DFT results

Formula & Symmetry & System & lab value & Theory & Calculated electronic band gap [eV] \\
\hline
CoPd intermetallic & Pm$\bar{3}$m & cell parameters taken from CoNi & unstrained Pd0.5Co0.5 (alloy): band gap = 0 eV (metallic, no gap) & mBEEF & 0.00 \\
La$_2$AgAuO$_4$ (lanthanum silver gold oxide) & P$\bar{1}$ & uniaxially strained by +2% along [010] & - & SCAN & 2.11 \\
CO2 & Pnma & at 2 GPa & - & TPSSh & 8.13 \\
ZrTiPt$_2$Si$_2$ (zirconium titanium platinum silicide) & P$\bar{4}$m2 & - & - & rSCAN & 1.16 \\
Cu$_2$Sn intermetallic & P6$_3$/mmc & - & - & LAK & 0.00 \\
MgGa2Se4 & P-42m & - & MgGa2Se4 (defect chalcopyrite-like, tetragonal, I-4): band gap = 2.96 eV (powder, 300 K, UV-Vis-NIR diffuse reflectance) & hybrid DFT (HSE06) & 2.25 \\
In3Se4 & R-3m & at 4 GPa & In3Se4 (phase not stated): optical gap = 0.55 eV (approximate, self-doped n-type) & DFT (LDA) & 0.00 \\
TaNb2Si6 & P1 & - & - & hybrid DFT (HSE06) & 0.00 \\